crystal	symmetry	case	expt.	functional	volume [Å³ per atom]
r-BN	R3m	+0.75% biaxial strain in the (0001) plane	unstrained BN (F-43m): volume 5.91 Å³/atom (diffraction)	r²SCAN+rVV10	9
ScIrCoIn	I-4m2, No. 119	-	-	PET-OMat-S (machine-learned potential)	16